Within PET-OMat-S (machine-learned potential), InAl$_5$Sb$_6$ [P31m, no. 157] (ε$_{biax}$ = +1% in the (0001) plane) is found to have a volume of 31.7 Å³ per atom.
InGa5Al2N8 [P-42m] was studied in DFT-r2SCAN, where its volume equals 11.6 Å³ per atom.
Within DFT-PBEsol, ordered W$_{0.5}$Mo$_{0.5}$B$_2$ [P-6m2, no. 187] is found to have a volume of 9.0 Å³ per atom.
InScO$_3$ [R32, no. 155] (ε$_{biax}$ = +3% in the (0001) plane) was studied in SevenNet-0 (machine-learned potential), where its volume equals 13.0 Å³ per atom.
SnIn$_3$Au$_4$ [Pmm2, no. 25] (-3.6% [001] uniaxial strain) was studied in r²SCAN+rVV10, where its volume equals 20.9 Å³ per atom.
RbKSn2O3 [R-3m] (+1% biaxial strain in the (0001) plane) was studied in DFT-PBEsol, where its volume equals 22.4 Å³ per atom.
Within DFT-PBEsol, PtNi3GeSi3 [Pm] (-1.5% uniaxial strain along [100]) is found to have a volume of 12.9 Å³ per atom.
Within PET-OMat-S (machine-learned potential), MoNb [Pm-3m, no. 221] is found to have a volume of 16.9 Å³ per atom.
Within DFT-r2SCAN, MoWV$_2$Ti$_2$ [C2/m, no. 12] is found to have a volume of 15.8 Å³ per atom.
Within DFT (LDA), Cu$_3$Ba$_2$O$_4$Cl$_2$ [I4/mmm, no. 139] is found to have a volume of 18.1 Å³ per atom. In the lab, it shows a volume of 19.10 Å³/atom (diffraction).
FeTiSr$_2$O$_6$ [P4/mmm, no. 123] was studied in r²SCAN+rVV10, where its volume equals 11.5 Å³ per atom.
Within DFT-PBEsol, NbTaLi$_2$O$_6$ [R3, no. 146] (-1.2% [11-20] uniaxial strain) is found to have a volume of 10.4 Å³ per atom.
Within DFT-PBEsol, zinc-blende GaP [F-43m] (+2% biaxial strain in the (110) plane) is found to have a volume of 20.7 Å³ per atom. In experiments on unstrained GaP (F-43m), the volume is 20.24 Å³/atom (diffraction).
Within DFT-PBE, ordered Cd$_{0.2}$Zn$_{0.8}$Te [I-4m2, no. 119] is found to have a volume of 30.8 Å³ per atom.
15R-zinc sulfide (-2.4% [11-20] uniaxial strain) was studied in PET-OMat-S (machine-learned potential), where its volume equals 20.0 Å³ per atom. Experiment gives unstrained ZnS (15-layer polytype, R3m) a volume of 19.85 Å³/atom (diffraction).
Mg2CuZnO4 [P4/mmm] was studied in DFT (LDA), where its volume equals 9.2 Å³ per atom.
Bi$_2$Pt$_3$ [P-3m1, no. 164] was studied in DFT-PBE, where its volume equals 22.9 Å³ per atom.
Within SevenNet-0 (machine-learned potential), Ni$_2$PtSi$_6$ [P-3m1, no. 164] is found to have a volume of 14.2 Å³ per atom.
Within DFT-r2SCAN, ordered In$_{0.5}$Al$_{0.5}$N [P3m1, no. 156] (at a pressure of 3 GPa) is found to have a volume of 12.7 Å³ per atom.
Al2TeO6 [Cmmm] was studied in MACE-MPA-0+D3(BJ) (machine-learned potential), where its volume equals 9.9 Å³ per atom.
Within DFT (LDA), Pb$_2$Sn$_2$Se$_3$Te [P4/mmm, no. 123] is found to have a volume of 27.8 Å³ per atom.
Bi$_2$MoWBr$_2$ [P-6m2, no. 187] was studied in rev-vdW-DF2, where its volume equals 23.8 Å³ per atom.
bixbyite manganese(III) oxide [Ia-3, no. 206] (+0.75% [001] uniaxial strain) was studied in MACE-MPA-0 (machine-learned potential), where its volume equals 11.2 Å³ per atom. Experimentally, unstrained Mn2O3 (Ia-3) has a volume of 10.48 Å³/atom (diffraction).
Within PET-OMat-S (machine-learned potential), Al$_6$TaTi [C2/m, no. 12] (ε$_{biax}$ = -1% in the (001) plane) is found to have a volume of 15.7 Å³ per atom.
Within DFT (LDA), PbGePBr [Pmn2$_1$, no. 31] (ε$_{biax}$ = +2% in the (010) plane) is found to have a volume of 24.5 Å³ per atom.
bismuth oxyselenide [I4/mmm, no. 139] was studied in DFT (LDA), where its volume equals 18.1 Å³ per atom. Experiment gives it a volume of 18.49 Å³/atom (diffraction).
Within rev-vdW-DF2, AlBNP [P3m1, no. 156] is found to have a volume of 12.2 Å³ per atom.
Within PBE+D3(BJ), GaAuH$_4$ [Cmmm, no. 65] (remark: doubtful) is found to have a volume of 11.0 Å³ per atom.
Within DFT-r2SCAN, Ni$_4$Ir$_4$Ge$_3$Si$_5$ [Pm, no. 6] is found to have a volume of 13.7 Å³ per atom.
ZnNi$_2$PdSb$_4$ [P2/m, no. 10] (ε$_{biax}$ = -3% in the (100) plane) was studied in DFT-PBE, where its volume equals 19.2 Å³ per atom.
wurtzite zinc oxide [P6$_3$mc, no. 186] (ε$_{biax}$ = -1.5% in the (11-20) plane) was studied in rigid-ion Morse (force field), where its volume equals 11.5 Å³ per atom. As measured, unstrained ZnO (P63mc) has a volume of 11.90 Å³/atom (293 K, diffraction).
Ba2BiTaO6 [R-3] (+1.6% biaxial strain in the (10-10) plane) was studied in DFT-PBE (remark: doubtful: the cells may differ in a second way, such as a distortion that only some of them made, so their differences needn't come from the stated change), where its volume equals 16.3 Å³ per atom.